Simulation summary

Compound & Space group & Theory & Remark & Result & observed \\
\hline
CuRb$_2$KO$_2$ & I4/mmm & SevenNet-l3i5 (machine-learned potential) & - & elastic constant C$_{44}$ 3.39 GPa; ν$_H$ 0.372; polycrystalline P-wave velocity 3.431 km/s; transverse acoustic velocity v$_T$ in polycrystalline form 1.550 km/s; θ$_D$ from elastic constants 179.7 K & - \\
HgSbAs & P3m1 & PET-OMAD-S (machine-learned potential) & - & elastic constant C$_{44}$ 16.39 GPa; ν$_H$ 0.345; polycrystalline P-wave velocity 2.449 km/s; transverse acoustic velocity v$_T$ in polycrystalline form 1.191 km/s; θ$_D$ from elastic constants 136.2 K & - \\
Y$_2$S$_2$Te & P$\bar{3}$m1 & MACE-MPA-0 (machine-learned potential) & - & elastic constant C$_{44}$ 34.99 GPa; ν$_H$ 0.323; polycrystalline P-wave velocity 4.578 km/s; transverse acoustic velocity v$_T$ in polycrystalline form 2.339 km/s; θ$_D$ from elastic constants 260.3 K & - \\
TaAu$_3$Te$_4$ & P$\bar{4}$3m & LDA & - & elastic constant C$_{44}$ 17.14 GPa; ν$_H$ 0.267; polycrystalline P-wave velocity 2.510 km/s; transverse acoustic velocity v$_T$ in polycrystalline form 1.414 km/s; θ$_D$ from elastic constants 153.0 K & - \\
Mg$_2$Cd$_2$S$_3$Te & R3m & PET-OMAD-S+D3(BJ) (machine-learned potential) & - & elastic constant C$_{44}$ 13.98 GPa; ν$_H$ 0.373; polycrystalline P-wave velocity 4.229 km/s; transverse acoustic velocity v$_T$ in polycrystalline form 1.901 km/s; θ$_D$ from elastic constants 218.5 K & - \\
Cu$_2$ScLa & P4/mmm & PET-OMat-S (machine-learned potential) & - & elastic constant C$_{44}$ 23.46 GPa; ν$_H$ 0.342; polycrystalline P-wave velocity 3.904 km/s; transverse acoustic velocity v$_T$ in polycrystalline form 1.913 km/s; θ$_D$ from elastic constants 234.1 K & - \\
MoNbO4 & P-421m & CHGNet 0.3.0 (machine-learned potential) & doubtful: it relaxed to a cell whose proportions differ from the given one's by over 8% & elastic constant C$_{44}$ 41.05 GPa; ν$_H$ 0.389; polycrystalline P-wave velocity 6.564 km/s; transverse acoustic velocity v$_T$ in polycrystalline form 2.803 km/s; θ$_D$ from elastic constants 406.1 K & - \\
Ga3AlBP5 & R3m & PET-MAD-S 1.6+D3(BJ) (machine-learned potential) & - & elastic constant C$_{44}$ 53.38 GPa; ν$_H$ 0.244; Vickers hardness (empirical model) 8.812 GPa; polycrystalline P-wave velocity 6.868 km/s; transverse acoustic velocity v$_T$ in polycrystalline form 3.999 km/s; θ$_D$ from elastic constants 501.3 K & - \\
InV$_2$ & I4/mmm & PET-MAD-S 1.6 (machine-learned potential) & - & elastic constant C$_{44}$ 95.53 GPa; ν$_H$ 0.303; polycrystalline P-wave velocity 5.481 km/s; transverse acoustic velocity v$_T$ in polycrystalline form 2.914 km/s; θ$_D$ from elastic constants 386.4 K & - \\
K4SeTe & R-3m & MACE-MPA-0 (machine-learned potential) & - & elastic constant C$_{44}$ 8.15 GPa; frequency of the highest optical mode at Γ in the computed cell 124.8 cm^-1; ν$_H$ 0.262; polycrystalline P-wave velocity 2.936 km/s; transverse acoustic velocity v$_T$ in polycrystalline form 1.667 km/s; θ$_D$ from elastic constants 158.2 K & - \\
MnTa$_2$ & I4/mmm & PET-OMat-S (machine-learned potential) & - & elastic constant C$_{44}$ 96.17 GPa; ν$_H$ 0.314; polycrystalline P-wave velocity 4.804 km/s; transverse acoustic velocity v$_T$ in polycrystalline form 2.501 km/s; θ$_D$ from elastic constants 332.4 K & - \\
AuPd$_3$Fe$_2$ & P4/mmm & EAM (force field) & - & elastic constant C$_{44}$ 74.47 GPa; ν$_H$ 0.381; polycrystalline P-wave velocity 4.318 km/s; transverse acoustic velocity v$_T$ in polycrystalline form 1.894 km/s; θ$_D$ from elastic constants 263.3 K & - \\
HgZn3SeTe3 & R3m & PBEsol & - & elastic constant C$_{44}$ 18.52 GPa; ν$_H$ 0.319; polycrystalline P-wave velocity 3.475 km/s; transverse acoustic velocity v$_T$ in polycrystalline form 1.792 km/s; θ$_D$ from elastic constants 196.7 K & - \\
InCuAgSc & F$\bar{4}$3m & PBEsol & - & elastic constant C$_{44}$ 66.52 GPa; ν$_H$ 0.345 & - \\
Pd$_4$W & I4/mmm & PBEsol & - & elastic constant C$_{44}$ 112.7 GPa; ν$_H$ 0.328; polycrystalline P-wave velocity 4.969 km/s; transverse acoustic velocity v$_T$ in polycrystalline form 2.513 km/s; θ$_D$ from elastic constants 342.4 K & - \\
IrZrSb & F$\bar{4}$3m & PBEsol & - & elastic constant C$_{44}$ 77.97 GPa; ν$_H$ 0.303; polycrystalline P-wave velocity 4.942 km/s; transverse acoustic velocity v$_T$ in polycrystalline form 2.629 km/s; θ$_D$ from elastic constants 318.3 K & longitudinal speed of sound = 4.479 km/s (polycrystal, 97% dense, 295 K, ultrasonic measurement), transverse speed of sound = 2.486 km/s (polycrystal, 97% dense, 295 K, ultrasonic measurement), Debye temperature = 297 K (polycrystal, 97% dense, from elastic constants, from ultrasonic sound speeds) \\
InSc$_2$ZnN & P4/mmm & MACE-MPA-0 (machine-learned potential) & - & elastic constant C$_{44}$ 72.32 GPa; ν$_H$ 0.236; polycrystalline P-wave velocity 5.406 km/s; transverse acoustic velocity v$_T$ in polycrystalline form 3.177 km/s; θ$_D$ from elastic constants 411.5 K & - \\
MgGeS$_2$ & R$\bar{3}$m & PET-OMat-S (machine-learned potential) & - & elastic constant C$_{44}$ 49.13 GPa; ν$_H$ 0.234; polycrystalline P-wave velocity 5.969 km/s; transverse acoustic velocity v$_T$ in polycrystalline form 3.517 km/s; θ$_D$ from elastic constants 433.0 K & - \\
Pt3Te2 & R32 & PET-OMat-S (machine-learned potential) & - & elastic constant C$_{44}$ 27.08 GPa; ν$_H$ 0.368; polycrystalline P-wave velocity 3.419 km/s; transverse acoustic velocity v$_T$ in polycrystalline form 1.564 km/s; θ$_D$ from elastic constants 188.1 K & - \\
Ag$_2$Y$_3$Sc & P4/mmm & MACE-MPA-0 (machine-learned potential) & - & elastic constant C$_{44}$ 35.64 GPa; ν$_H$ 0.296; polycrystalline P-wave velocity 3.964 km/s; transverse acoustic velocity v$_T$ in polycrystalline form 2.135 km/s; θ$_D$ from elastic constants 240.1 K & - \\
Al$_2$InSc$_2$N$_5$ & R3m & SevenNet-0+D3(BJ) (machine-learned potential) & - & elastic constant C$_{44}$ 118.6 GPa; ν$_H$ 0.297; polycrystalline P-wave velocity 8.275 km/s; transverse acoustic velocity v$_T$ in polycrystalline form 4.444 km/s; θ$_D$ from elastic constants 679.1 K & - \\
ZrPbP$_2$O$_8$ & P$\bar{3}$m1 & SevenNet-0 (machine-learned potential) & - & elastic constant C$_{44}$ 32.76 GPa; ν$_H$ 0.399; polycrystalline P-wave velocity 4.496 km/s; transverse acoustic velocity v$_T$ in polycrystalline form 1.842 km/s; θ$_D$ from elastic constants 252.9 K & - \\
ZnAgTi$_2$ & I4/mmm & PET-OMat-S (machine-learned potential) & - & elastic constant C$_{44}$ 71.95 GPa; ν$_H$ 0.349; polycrystalline P-wave velocity 4.586 km/s; transverse acoustic velocity v$_T$ in polycrystalline form 2.207 km/s; θ$_D$ from elastic constants 290.0 K & - \\
HfPdGe & F-43m & LDA & - & elastic constant C$_{44}$ 83.14 GPa; ν$_H$ 0.327; polycrystalline P-wave velocity 4.739 km/s; transverse acoustic velocity v$_T$ in polycrystalline form 2.402 km/s; θ$_D$ from elastic constants 305.1 K & - \\
zircon-type ZrSiO$_4$ & - & r2SCAN & - & elastic constant C$_{44}$ 110.3 GPa; ν$_H$ 0.296; polycrystalline P-wave velocity 8.947 km/s; transverse acoustic velocity v$_T$ in polycrystalline form 4.815 km/s; θ$_D$ from elastic constants 720.5 K & C44 = 113.6 GPa (ultrasonic pulse superposition and phase comparison), Poisson's ratio = 0.25 (zircon, 298 K), longitudinal speed of sound = 8.935 km/s (zircon, single crystal, 298 K, Hill average from single-crystal elastic constants, ultrasonic pulse), transverse speed of sound = 4.828 km/s (zircon, single crystal, 298 K, Hill average from single-crystal elastic constants, ultrasonic pulse), Debye temperature = 725 K (zircon, derived from elastic constants) \\
Sc$_2$GeMoO$_8$ & I$\bar{4}$ & PET-MAD-S 1.6 (machine-learned potential) & - & elastic constant C$_{44}$ 18.65 GPa; ν$_H$ 0.383; polycrystalline P-wave velocity 6.720 km/s; transverse acoustic velocity v$_T$ in polycrystalline form 2.929 km/s; θ$_D$ from elastic constants 448.5 K & - \\
InGeSbTe3 & P3m1 & PBEsol & - & elastic constant C$_{44}$ 45.75 GPa; ν$_H$ 0.241; polycrystalline P-wave velocity 3.426 km/s; transverse acoustic velocity v$_T$ in polycrystalline form 2.002 km/s; θ$_D$ from elastic constants 214.9 K & - \\
GaZnPd4P & P4/mmm & PET-OMat-S (machine-learned potential) & - & elastic constant C$_{44}$ 40.92 GPa; ν$_H$ 0.364; polycrystalline P-wave velocity 4.631 km/s; transverse acoustic velocity v$_T$ in polycrystalline form 2.141 km/s; θ$_D$ from elastic constants 290.4 K & - \\
AlCu$_2$Ag & P4/mmm & PET-OMAD-S (machine-learned potential) & - & elastic constant C$_{44}$ 81.14 GPa; ν$_H$ 0.360; polycrystalline P-wave velocity 4.682 km/s; transverse acoustic velocity v$_T$ in polycrystalline form 2.191 km/s; θ$_D$ from elastic constants 308.9 K & - \\
GePbCSn & P$\bar{4}$m2 & MACE-MPA-0 (machine-learned potential) & - & elastic constant C$_{44}$ 26.00 GPa; ν$_H$ 0.343; polycrystalline P-wave velocity 3.410 km/s; transverse acoustic velocity v$_T$ in polycrystalline form 1.667 km/s; θ$_D$ from elastic constants 195.3 K & - \\
ilmenite-type magnesium metagermanate & R$\bar{3}$ & PET-OMAD-S (machine-learned potential) & - & elastic constant C$_{44}$ 81.41 GPa; ν$_H$ 0.269; polycrystalline P-wave velocity 7.815 km/s; transverse acoustic velocity v$_T$ in polycrystalline form 4.394 km/s; θ$_D$ from elastic constants 680.3 K & longitudinal speed of sound = 7.97 km/s (ilmenite structure, polycrystal), transverse speed of sound = 4.21 km/s (ilmenite structure, polycrystal) \\
ordered Mg$_{0.8}$Hg$_{0.2}$Te & R3m & MACE-MPA-0 (machine-learned potential) & - & elastic constant C$_{44}$ 10.40 GPa; ν$_H$ 0.336; polycrystalline P-wave velocity 3.336 km/s; transverse acoustic velocity v$_T$ in polycrystalline form 1.658 km/s; θ$_D$ from elastic constants 169.4 K & - \\